{"compound": "ScNi", "space_group": "Pm-3m", "method": "r²SCAN", "volume per atom [A^3/atom]": 15.6, "expt.": "volume = 15.94 Å³/atom (diffraction)"}
{"compound": "RhBiS", "space_group": "P213", "system": "substitutional Pb impurity at the Bi site, 1 in 8", "method": "TASK", "calculated widest gap in the density of states around EF [eV]": 0.477, "calculated occupied-unoccupied gap [eV]": 0.000}
{"compound": "Y4CoPd", "space_group": "C2/c", "system": "(001) surface, 10.2 Å film", "method": "r²SCAN", "work function Φ [eV]": 2.98}
{"compound": "monoclinic Cu2SiS3", "system": "substitutional In impurity at the Si site, 1 in 6", "method": "optB88-vdW", "remark": "doubtful: it includes the strain energy of another functional's geometry", "ΔE_sub [eV]": 0.40}
{"compound": "Na5PuO6", "space_group": "C2/m", "system": "neutral vacant Na site (site 2 of 3), 36-atom cell", "method": "GGA-PBEsol", "mean outward NN displacement Δr around the defect [Å]": 0.078, "maximum change in position of a host atom [Å]": 0.265}
{"compound": "FePt2Au", "space_group": "P4/mmm", "system": "(110) surface, 3.9 Å film", "method": "LDA", "magnetic moment per atom [μB/atom]": 1.00}
{"compound": "Ag2TeSeS", "space_group": "Cm", "method": "GGA-PBEsol", "average DOS within approximately ±0.4 eV of the Fermi level [states/eV per atom]": 0.381, "Ag2Te2S–Ag2Se2S mixing energy (C2/m endmembers as reference) [meV atom⁻¹]": -0.888}
{"compound": "TiPd2", "space_group": "I4/mmm", "system": "In substituting for Pd, 1 in 18", "method": "r²SCAN", "a-axis lattice constant [Å]": 3.269, "c [Å]": 8.664, "mean distance between the dopant and its 14 nearest neighbours [Å]": 2.923, "atomic volume change ΔΩ/Ω0 [%]": 1.365}
{"compound": "FeCo2Al8", "space_group": "Immm", "method": "MACE-MPA-0 (machine-learned potential)", "remark": "not the ground state", "volume per atom [A^3/atom]": 13.4}
{"compound": "ordered BeHg0.5Zn0.5Se2", "space_group": "Cm", "system": "substitutional As impurity at the Se site (next to 3 Be and 1 Zn), 4.17% As", "method": "WC", "calculated widest gap in the density of states around EF [eV]": 0.993, "calculated occupied-unoccupied gap [eV]": 0.000}
{"compound": "Ag2ClF2", "space_group": "Fddd", "system": "(001) surface, 9.5 Å film", "method": "HSE", "calculated bandgap energy [eV]": 0.00}
{"compound": "SnGaF5", "space_group": "C2/c", "system": "substitutional Bi impurity at the Sn site, 25% Bi", "method": "r²SCAN", "calculated widest gap in the density of states around EF [eV]": 1.786, "calculated occupied-unoccupied gap [eV]": 0.972}
{"compound": "Tl2CdGeS4", "space_group": "I-42m", "system": "(100) surface, 11.5 Å film", "method": "LDA", "electron affinity χ [eV]": 5.13}
{"compound": "BaMn3As3", "space_group": "P63/m", "method": "MACE-MPA-0 (machine-learned potential)", "single-crystal elastic constant C44 [GPa]": 33.23, "ν_VRH": 0.273, "speed of sound (longitudinal, polycrystalline) [km s⁻¹]": 3.867, "shear sound speed (polycrystalline) [km s⁻¹]": 2.160, "Debye temperature from elastic constants [K]": 262.2}
{"compound": "ScPdP", "space_group": "Pnma", "system": "(010) surface, 7.6 Å film", "method": "MVS", "calculated minimum direct band gap [eV]": 0.515}
{"compound": "Mo10B4AsP", "space_group": "I422", "method": "WC", "remark": "doubtful: it includes the strain energy of another functional's geometry", "Mo5B2P–Mo5B2As mixing energy (I4/mcm endmembers as reference) [meV atom⁻¹]": 1.215}
{"compound": "V5MnFe4", "space_group": "P4/mmm", "system": "(110) surface, 6.0 Å film", "method": "GGA-PBEsol", "magnetic moment per atom [μB/atom]": 0.01}
{"compound": "MoCoGa", "space_group": "I4mm", "system": "(100) surface, 11.0 Å film", "method": "GGA-PBEsol", "surface energy γ [J/m²]": 2.86}
{"compound": "Hg2SSe", "space_group": "P3m1", "system": "neutral Hg vacancy (next to 3 S and 1 Se), 36-atom cell", "method": "r²SCAN", "mean outward NN displacement Δr around the defect [Å]": -0.137, "maximum change in position of a host atom [Å]": 0.251}
{"compound": "Fe3B2", "space_group": "P4/mbm", "system": "(101) surface, 6.3 Å film", "method": "r²SCAN", "remark": "doubtful", "surface energy γ [J/m²]": 2.99}
{"compound": "Cd4S3Te", "space_group": "R3m", "system": "(11-20) surface, 10.6 Å film", "method": "HSE", "electron affinity χ [eV]": 3.97}
{"compound": "Ge2C", "space_group": "I41/amd", "system": "(110) surface, 14.7 Å film", "method": "HSE", "average DOS within approximately ±0.2 eV of the Fermi level [states/eV per atom]": 0.128}
{"compound": "Ti5In4Ga", "space_group": "P4/mmm", "method": "TM", "remark": "doubtful: it includes the strain energy of another functional's geometry", "formation energy from the elements [eV per atom]": -0.33}
{"compound": "TiMoSiC3", "space_group": "P3m1", "system": "neutral Mo vacancy (site 2 of 2), 48-atom cell", "method": "r²SCAN", "average DOS within approximately ±0.4 eV of the Fermi level [states/eV per atom]": 0.260}
{"compound": "Pd2AuAg2In2", "space_group": "C2/m", "system": "(100) surface, 4.6 Å film", "method": "HSE", "remark": "doubtful", "work function Φ [eV]": 4.14}
{"compound": "Mg3RhCu2In3", "space_group": "P-62m", "system": "(10-10) surface, 6.6 Å film", "method": "SOGGA", "work function Φ [eV]": 4.13}
{"compound": "ordered Cs0.4Li0.6I", "space_group": "C2/m", "system": "(010) surface, 4.7 Å film", "method": "HSE", "surface energy γ [J/m²]": 0.09}
{"compound": "cubic perovskite BaNbO3", "method": "r²SCAN+SOC", "average DOS within approximately ±0.4 eV of the Fermi level [states/eV per atom]": 0.289}
{"compound": "Nb2Mo2O11", "space_group": "R-3m", "system": "2D sheet, 2 layers", "method": "HSE06+D3", "⟨dNN⟩ [Å]": 1.791, "z_max − z_min of the atomic positions [Å]": 17.64, "mean interlayer d-spacing [Å]": 8.549}
{"compound": "AuSnAs", "space_group": "C2", "system": "(100) surface, 16.7 Å film", "method": "r²SCAN", "surface energy γ [J/m²]": 0.51}
{"compound": "AgS2", "space_group": "Fmmm", "method": "rVV10", "average DOS within approximately ±0.4 eV of the Fermi level [states/eV per atom]": 0.204}
{"compound": "η-Nb3Cr3C", "system": "substitutional Hf impurity at the Nb site, 1 in 12", "method": "r²SCAN", "a-axis lattice constant [Å]": 11.52, "mean distance between the dopant and its 2 nearest neighbours [Å]": 2.224, "atomic volume change ΔΩ/Ω0 [%]": 0.663}